First-principles data

Formula & Symmetry & System & Method & Remark & Result & lab value \\
\hline
hexagonal La$_{2}$Au$_{2}$SnAs & P-6m2 & -3% biaxial strain in the (0001) plane & RPBE & - & electronic density of states near the Fermi level (within about 0.2 eV) 0.964 states/eV per atom & - \\
rhombohedral ordered In$_{0.4}$Ga$_{0.4}$Al$_{0.2}$N & R3m & - & LDA & - & electron effective mass 0.26 mₑ & - \\
hexagonal gallium monophosphide & - & -0.8% uniaxial strain along [0001] & GGA-PBEsol & - & lowest zone-centre optic mode frequency (negative when imaginary) 71.87 1/cm & - \\
tetragonal Ni$_{2}$Cu & I4/mmm & +1% biaxial strain in the (001) plane & MEAM (force field) & - & volume per atom 11.3 Å^3/atom & - \\
CuSi2 & I4/mcm & - & LDA & - & electronic density of states near the Fermi level (within about 0.2 eV) 0.412 states/eV per atom & - \\
rhombohedral TaReS$_{2}$Se$_{2}$ & R3m & - & LAK & - & electronic density of states near the Fermi level (within about 0.2 eV) 0.622 states/eV per atom & - \\
ScTeCl & - & two-dimensional structure, +2.4% uniaxial strain in its plane, at right angles to a shortest lattice vector & r²SCAN & - & ionization energy 7.27 eV & - \\
orthorhombic Ga$_{3}$AsSb$_{2}$ & Imm2 & -0.8% uniaxial strain along [100] & GGA-PBE & - & lowest zone-centre optic mode frequency (negative when imaginary) 54.58 1/cm & - \\
antifluorite dilithium sulfide & Fm-3m & +2.4% biaxial strain in the (110) plane & revPBE+D3(BJ) & - & total energy per atom referenced to zero strain 5.420 meV/atom; average in-plane normal stress (+ tensile, − compressive) 2.506 GPa & - \\
orthorhombic Mo$_{2}$Ti$_{3}$N$_{5}$ & Immm & - & PET-OMat-S (machine-learned potential) & - & volume per atom 9.8 Å^3/atom & - \\
Ag2In2SeTe3 & Amm2 & - & PBE+D3(BJ) & doubtful: it includes the strain energy of another functional's geometry & formation energy -0.17 eV/atom & - \\
trigonal ordered Sn$_{0.25}$Si$_{0.75}$ & P3m1 & +3.6% uniaxial strain along [1-100], other dimensions held & HSE & - & calculated direct gap E$_{g}$,dir 0.287 eV & - \\
hexagonal ZnO (zinc monoxide) & P6$_{3}$/mmc & - & GW (G₀W₀@PBE) & - & calculated E$_{g}$ 1.76 eV & ZnO (adamantine, P63mc): band gap 3.3 eV (300 K) \\
cubic Hf$_{3}$N$_{4}$ (trihafnium tetranitride) & I-43d & - & GGA-PBEsol & - & isotropic shear modulus μ (Hill approximation) 24.62 GPa; Hill Young's modulus E$_{H}$ 69.71 GPa; elastic stiffness coefficient c$_{11}$ 150.1 GPa; elastic stiffness coefficient c$_{12}$ 132.3 GPa; elastic stiffness coefficient c$_{44}$ 47.16 GPa & - \\
CdZnO2 & R3m & - & GGA-PBEsol & without LO-TO splitting & ω$_{max}$(Γ) 540 1/cm & - \\
Fe5Ni & Cmmm & - & GGA-PBEsol & - & electronic density of states near the Fermi level (within about 0.2 eV) 0.870 states/eV per atom; spin polarisation of the electronic states near the Fermi level -45.25 %; largest local magnetic moment (spin contribution) 2.749 μB & - \\
WPt & P4/mmm & -3% uniaxial strain along [110] & EAM (force field) & - & lowest zone-centre optic mode frequency (negative when imaginary) 72.67 1/cm & - \\
orthorhombic InVO$_{4}$ (indium orthovanadate) & Cmcm & - & PBE+U & - & lattice constant a 5.832 Å; b lattice parameter 8.730 Å; c lattice constant 6.748 Å & a = 5.758, b = 8.53, c = 6.587 Å (powder X-ray diffraction, on the paper's own axes) \\
orthorhombic ordered Sn$_{0.5}$Ge$_{0.5}$O & Cmc2$_{1}$ & - & rev-vdW-DF2 & - & volume per atom 16.5 Å^3/atom & - \\
monoclinic NbVO$_{5}$ & Cc & - & GGA-PBE & - & volume per atom 11.7 Å^3/atom & - \\
cubic ordered Sn$_{0.125}$Si$_{0.875}$ & P-43m & +1% biaxial strain in the (001) plane, other dimensions held & LDA & doubtful: the gap is so narrow that the bands may be crossed or inverted & calculated E$_{g}$ 0.12 eV & - \\
rhombohedral LaSm & R-3m & - & GGA-PBE & - & formation energy 0.02 eV/atom & - \\
monoclinic ordered Mg$_{0.5}$Zn$_{0.5}$O & Cm & - & GGA-PBE & - & formation energy -2.06 eV/atom & - \\
Bi2Cr2O7 & Fd-3m & - & PBE+U & - & largest local magnetic moment (spin contribution) 3.730 μB & - \\